First-principles data

According to r²SCAN, CaAg2GeS4 (space group P-42m) (temperature: 600, carriers: electrons, doping: 19) has an AMSET electron mobility along the second-best axis at 600 K of 31 cm²/(V s), a POP share of the total electron scattering rate at 600 K (pure crystal) of 87 %, a 1/τ$_{POP}$ (electrons, pure crystal, 600 K) of 125.3 per ps, an AMSET carrier mobility at an n-type doping level of 10¹⁹ cm⁻³ and T = 600 K of 26 cm²/(V s), an electron conductivity σ$_n$ at 600 K (10¹⁹ electrons/cm³, AMSET) of 42 S/cm and a (S²σ)_max along the best-performing axis (n-type, T = 600 K, AMSET) of 6.5 μW/(cm K²).
According to r²SCAN, Nb$_3$Sc$_2$Si$_3$ (space group Cmcm, no. 63) has a net spin moment of 0.0 μ_B/atom.
According to phonons at Γ and the response to a field (r²SCAN+rVV10), InMg$_2$AgSe$_4$ (space group Cm, no. 8) has a zero-frequency dielectric constant ε(0) given to AMSET of 9.0 and an effective energy of the polar optical phonons of 24 meV.
At the GGA-PBEsol level, Re$_2$N (space group P6$_3$/mmc, no. 194) shows an incompressibility of 425 GPa. Experiment gives Re2N (P63/mmc) a bulk modulus of 401 GPa (powder, experimental bulk modulus from cited work).
At the HSE06, on the structure from r²SCAN, of the electrons alone, at long wavelengths level, pyrite-type magnesium ditelluride shows a Δn (HSE06) of 0.000 and a n$_{HSE06}$ of 2.884.
According to phonons alone in r²SCAN, at 300 K, PdLi (space group P$\bar{6}$m2, no. 187) has an electron MFP at 300 K (r²SCAN, incl. SOC correction if any) of 41.9 nm and a phonon-limited electrical resistivity at 300 K (r2SCAN, including any spin-orbit correction) of 3.00 uOhm cm.
According to GGA-PBEsol, MgHgTe2 (space group I-42d) (temperature: 300) has a phonon contribution to the thermal conductivity along c at 300 K (Peierls–Boltzmann equation, GGA-PBEsol) of 0.94 W/(m·K).
According to r²SCAN, IrTh$_3$Se$_2$ (space group Immm, no. 71) has a volume of 27 Å³/atom.
According to r²SCAN, YGe$_{64}$ (space group P$\bar{4}$3m, no. 215) has a ΔE$_f$ of 0.0 eV atom⁻¹.
According to r²SCAN, Hf$_4$Ca$_4$O$_{11}$ (space group Pm, no. 6) has a net spin moment of 0.0 μ_B/atom.
According to HSE06, alpha-strontium metasilicate (space group C2/c, no. 15) has a computed minimum vertical gap between the valence and conduction bands of 6.47 eV, a computed SOC-corrected band gap of 6.40 eV, a volumetric mass density of 3.63 g/cm³ and an energy relative to the most stable decomposition products of -67 meV per atom. Experiment gives it a density of 3.65 g/cm³ (monoclinic).
According to Boltzmann equation in r²SCAN, Al$_7$InAs$_8$ (space group F$\bar{4}$3m, no. 216) has a κ$_L$ anisotropy (max/min) at 300 K from the r²SCAN phonon BTE of 1.00, a worst-direction phonon thermal conductivity k$_{ph}$ at 300 K (Boltzmann transport, r2SCAN) of 35.90 W/(m·K), a mean fractional phonon linewidth at T = 300 K from r²SCAN Boltzmann transport calculations of 0.33 % and a κ$_l$,avg (300 K, phonon BTE, r2SCAN) of 35.90 W/(m·K).
At the r²SCAN level, AlSc$_2$ (space group P6$_3$/mmc, no. 194) shows an incompressibility of 73 GPa.
At the optB86b-vdW level, MoTa$_2$S$_6$ (space group Cm, no. 8) shows a ΔE$_f$ of -1.1 eV atom⁻¹.
At the r²SCAN with the gap of HSE06, with independent particles level, InScTe$_3$ (space group R3m, no. 160) shows a maximum principal index of refraction at λ = 1550 nm of 3.18.
At the r²SCAN level, LiAlC$_2$N$_4$ (space group Pbcn, no. 60) shows a volumetric mass density of 2.39 g/cm³, an energy relative to the most stable decomposition products of -3 meV per atom and a cohesive energy E$_c$ of 5.60 eV atom⁻¹.